Simulation summary

formula	space group	case	theory	remark	result	measured
tetragonal Ag2Y	I4/mmm, no. 139	-	vdW-DF3-opt2	-	a-axis length 3.707 angstrom; c 9.160 angstrom	a = 3.701, c = 9.201 Å (MoSi2 type)
Bi4GeTe7	P-3m1	on the r2SCAN+rVV10 structure	HSE06 with spin-orbit coupling	-	theoretical VBM–CBM gap 0.00 eV	band gap 0.21 eV (electrical resistivity)
HgCdSBr	Cmmm	-	DFT (r2SCAN)	-	cell volume per atom 27.8 Å³ per atom	-
GdAlO3 perovskite	Pnma	-	optB88-vdW	-	single-crystal elastic constant C33 367 GPa; single-crystal elastic constant C44 136 GPa; single-crystal elastic constant C66 150 GPa	-
hexagonal Pt2B	P63/mmc, no. 194	-	MS2	-	a-axis length 2.892 angstrom; c 10.331 angstrom	-
Rb2Cu2TiS4	P42/mcm	-	AM05	-	cell volume per atom 22.8 Å³ per atom	volume 22.95 Å³/atom (153 K, diffraction)
wolframite-type magnesium tungstate	P2/c, no. 13	-	rVV10	-	polycrystalline shear modulus G 62.9 GPa; E_iso 164 GPa; Poisson's ratio (polycrystalline average) 0.305; single-crystal elastic constant C11 215 GPa; single-crystal elastic constant C12 97.8 GPa; single-crystal elastic constant C13 97.6 GPa	-
alpha-sodium molybdate	-	-	optB86b-vdW	-	formation energy from the elements -2.20 eV per atom	formation enthalpy -368 kcal/mol (298 K)
orthorhombic CdTbCsSe3	Cmcm, no. 63	on the r2SCAN+rVV10 structure	CAM-B3LYP	4f levels left out	theoretical E_g (direct) 5.68 eV	band gap 2.6 eV (single crystal, (001) face)
tetragonal SrO2 (strontium peroxide)	I4/mmm, no. 139	-	r²SCAN+D3	-	formation energy from the elements -2.15 eV per atom	formation enthalpy -641.42 kJ/mol (298 K)
monoclinic YCl3 (yttrium chloride)	C2/m, no. 12	-	SCAN	-	formation energy from the elements -2.64 eV per atom	formation enthalpy -1000 kJ/mol (single crystal, 298 K)
monoclinic Pb4B2O10S	P21/c, no. 14	-	BEEF-vdW	-	theoretical VBM–CBM gap 3.10 eV	band gap 4.03 eV (monoclinic)
Cs2Hg3S4	Ibam	on the r2SCAN+rVV10 structure	HISS	-	theoretical E_g (direct) 3.36 eV	band gap 2.81 eV (direct)
beta-K2SO4-type barium orthosilicate	-	-	r²SCAN+rVV10	-	a-axis length 7.498 angstrom; length of lattice vector b 5.766 angstrom; c 10.186 angstrom	a = 7.507, b = 5.811, c = 10.22 Å (powder XRD, on the paper's own axes)
orthorhombic perovskite lanthanum indate	-	-	revPBE	-	a-axis length 6.038 angstrom; length of lattice vector b 8.420 angstrom; c 5.803 angstrom	a = 5.92, b = 8.2, c = 5.71 Å (polycrystal, 95% dense, powder X-ray diffraction, on the paper's own axes)
orthorhombic CdEuGeS4	Ama2, no. 40	-	r²SCAN0	-	a-axis length 10.331 angstrom; length of lattice vector b 10.232 angstrom; c 6.450 angstrom	-
orthorhombic MgTe2O5	Pbcn, no. 60	-	HSEsol	-	static dielectric constant ε_0 14.4	static permittivity 10.5 (ceramic, at 5.3 GHz)
rocksalt calcium selenide	Fm-3m, no. 225	on the r2SCAN+rVV10 structure	G₀W₀@HSE06	-	theoretical VBM–CBM gap 4.12 eV	band gap 3.85 eV
cubic boron arsenide	-	-	DFT (PBEsol)	-	polycrystalline shear modulus G 129 GPa; E_iso 296 GPa; Poisson's ratio (polycrystalline average) 0.149; single-crystal elastic constant C11 278 GPa; single-crystal elastic constant C12 71.9 GPa; single-crystal elastic constant C13 71.9 GPa	shear modulus 128 GPa (cubic), Young's modulus 388 GPa (cubic, single crystal), Poisson's ratio 0.22 (cubic), C11 285 GPa (cubic, single crystal, 298 K), C12 79.5 GPa (zinc blende, single crystal, from C11 and literature bulk modulus)
orthorhombic MoBr3 (molybdenum tribromide)	Pmmn, no. 59	-	rev-vdW-DF2	-	formation energy from the elements -0.55 eV per atom	MoBr3 (phase not stated): formation enthalpy -284 kJ/mol (298 K)
tetragonal Cd12Ge17B8O58	P-4, no. 81	-	r²SCAN+D4	-	a-axis length 14.926 angstrom; c 4.693 angstrom	a = 14.928, c = 4.697 Å (293 K, diffraction)
NaV2O5	Pmmn	-	PBE+D3	-	optical dielectric constant 7.47	electronic permittivity 3.9 (single crystal, along c, 300 K, oscillator fit to infrared reflectivity)
orthorhombic AgCs2F4	Cmce, no. 64	-	r²SCAN+rVV10	-	magnetization M 0.14 μB/atom	saturation moment per atom 0.1143 μB (K2NiF4-type layered perovskite, powder, 5 K, field-magnetization scan)
cubic Ti4CdCu3O12	Im-3, no. 204	-	DFT (PBE)	-	formation energy from the elements -2.04 eV per atom	-